{"compound": "Ca2Zn2CuAl", "space_group": "Cmcm", "method": "PET-MAD-S 1.6 (machine-learned potential)", "volume [Å³/atom]": 19.2}
{"compound": "MgSc2Zr", "space_group": "P4/mmm", "system": "Ti substituting for Zr, 1 in 8", "method": "PET-MAD-S 1.6 (machine-learned potential)", "substitution energy E_sub [eV]": 0.35}
{"compound": "Zr6C2N", "system": "film with its surfaces parallel to the (101) planes, ~10 Å thick ({301} of the parent tetragonal lattice), outermost C replaced by Si", "method": "GGA-PBEsol", "E_vac − EF [eV]": 4.66}
{"compound": "TiCu4 (100)", "space_group": "Pnma, no. 62", "system": "4.5 Å thick film", "method": "r2SCAN+D3(BJ)", "E_vac − EF [eV]": 4.59}
{"compound": "ScZr3O", "space_group": "Pm-3m, no. 221", "system": "Ti_Sc defect, 1/8 substitution", "method": "DFT-LDA", "density of states within about 0.4 eV of the Fermi energy [states/eV per atom]": 0.977}
{"compound": "Ta6PtSn", "space_group": "Pm-3, no. 200", "system": "neutral v_Pt defect, vs. pure elements, 32 atoms/cell", "method": "r²SCAN", "defect formation energy [eV]": 5.40}
{"compound": "Sr2BiI (11-20)", "space_group": "R-3m, no. 166", "system": "4.9 Å thick film", "method": "HSE", "calculated band gap [eV]": 1.57}
{"compound": "Y2Al3Si2 (001)", "space_group": "C2/m, no. 12", "system": "6.4 Å thick film", "method": "r²SCAN", "E_vac − EF [eV]": 3.50}
{"compound": "rutile (titanium(IV) oxide)", "system": "Sr_Ti defect, 1/16 substitution", "method": "HSE", "calculated E_LUMO − E_HOMO [eV]": 0.216, "maximum local spin moment [Bohr magnetons]": 0.755}
{"compound": "R-phase bismuth iron oxide", "method": "MS-PBEl", "maximum local spin moment [Bohr magnetons]": 3.920, "measured": "ordered moment 4.11 μB (rhombohedrally distorted perovskite, single crystal, for Fe)"}
{"compound": "ordered Ga0.75Al0.25N", "space_group": "I-42m, no. 121", "system": "neutral Al_Ga defect (site 1 of 2), 32-site supercell", "method": "SOGGA", "calculated largest gap near EF [eV]": 2.392, "calculated E_LUMO − E_HOMO [eV]": 2.392, "measured": "Ga0.75Al0.25N (alloy, P63mc): band gap 3.95 eV (film, 106 nm, 300 K, spectroscopic ellipsometry)"}
{"compound": "NbRhCoGa", "space_group": "I-4m2, no. 119", "method": "HISS", "incompressibility [GPa]": 236}